{"compound": "Sc3AsTe3", "space_group": "P2_1/m", "method": "r2SCAN+rVV10", "V/N [Å^3/atom]": 26.6}
{"compound": "CaHfSb2", "space_group": "R-3m", "method": "r2SCAN", "V/N [Å^3/atom]": 28.0}
{"compound": "La2PbTe", "space_group": "P4/mmm", "method": "r2SCAN+rVV10", "V/N [Å^3/atom]": 34.9}
{"compound": "LaHfSbO6", "space_group": "P312", "method": "r2SCAN", "V/N [Å^3/atom]": 14.4}
{"compound": "Sr3Se2O9", "space_group": "P6_3/mmc", "method": "r2SCAN", "V/N [Å^3/atom]": 12.5}
{"compound": "perovskite yttrium orthochromite", "method": "r2SCAN", "V/N [Å^3/atom]": 10.9}
{"compound": "Ca2Ga2O5", "space_group": "Ima2", "method": "r2SCAN", "V/N [Å^3/atom]": 12.1}
{"compound": "EuPd3B", "space_group": "Pm-3m", "method": "PBEsol", "V/N [Å^3/atom]": 15.8, "measured": "volume = 14.78 Å³/atom (diffraction)"}